Simulation summary

Within r²SCAN+rVV10, cubic NaI (sodium iodide) (F-43m) is found to have a volume of 43.3 Å³/atom. Experimentally, NaI (Fm-3m) has a volume of 33.90 Å³/atom (diffraction). Within r²SCAN, monoclinic CaSc2S4 (C2/m) is found to have a volume of 22.8 Å³/atom. In experiments on CaSc2S4 (Pnma), the volume is 20.63 Å³/atom (diffraction). Within r²SCAN, LiSbS2 (R-3m) is found to have a volume of 20.4 Å³/atom. Within r²SCAN+rVV10, tetragonal KOsAs (P4/nmm) is found to have a volume of 28.8 Å³/atom. Within r²SCAN+rVV10, tetragonal Th2Sb3Se (P4mm) is found to have a volume of 28.2 Å³/atom. Within r²SCAN, orthorhombic Y2Ni2In (Cmmm) is found to have a volume of 20.3 Å³/atom. Within r²SCAN, cubic BaAl2 (Fd-3m) is found to have a volume of 25.6 Å³/atom. Within r²SCAN, cubic Cs3SbS4 (cesium thioantimonate(V)) (I-43m) is found to have a volume of 37.9 Å³/atom. Measurements on Cs3SbS4 (Pnma) find a volume of 36.21 Å³/atom (298 K, diffraction). defect chalcopyrite zinc selenogallate (I-4) was studied in r²SCAN, where its volume equals 24.2 Å³/atom. Within r²SCAN+rVV10, monoclinic Hg2InSe3I (P2_1) is found to have a volume of 30.6 Å³/atom. Within r²SCAN, tetragonal BaLa2ZnO5 (I4/mcm) is found to have a volume of 15.3 Å³/atom. Experiment gives it a volume of 15.38 Å³/atom (diffraction). ThGeSiN4 (I-4) was studied in r²SCAN, where its volume equals 13.4 Å³/atom. Within HSE06, orthorhombic K2NaAs (Cmcm) is found to have a volume of 34.3 Å³/atom. Na3TbTl4 (Im-3m) was studied in r²SCAN, where its volume equals 26.2 Å³/atom. Within PBEsol, monoclinic Sr2(CO3)(SeO3) (P2_1/m) is found to have a volume of 14.1 Å³/atom. Hg3Ga2Te5I2 (Amm2) was studied in r²SCAN+rVV10, where its volume equals 34.5 Å³/atom. orthorhombic Rb3Mg3H2F7 (Pmmm) was studied in r²SCAN+rVV10, where its volume equals 13.3 Å³/atom. rhombohedral TiS2 (titanium disulphide) (R-3m) was studied in r²SCAN+rVV10, where its volume equals 21.2 Å³/atom. Measurements on TiS2 (C2/m) find a volume of 39.12 Å³/atom (diffraction). orthorhombic LaAu (Pnma) was studied in r²SCAN, where its volume equals 27.6 Å³/atom. Li4Mg2GaAl (P-4m2) was studied in PBE, where its volume equals 17.8 Å³/atom. hexagonal Hf3Ga (P6_3/mmc) was studied in r²SCAN, where its volume equals 19.9 Å³/atom. orthorhombic Sb2O3 (antimony sesquioxide) (Pnma) was studied in HSE06+D3, where its volume equals 16.6 Å³/atom. Measurements on Sb2O3 (Fd-3m) find a volume of 17.34 Å³/atom (diffraction). orthorhombic Pa7Fe (Cmcm) was studied in r²SCAN, where its volume equals 23.2 Å³/atom. Within r²SCAN+rVV10, tetragonal LiSr2CuH6 (I4/m) (NM calculation) is found to have a volume of 10.7 Å³/atom.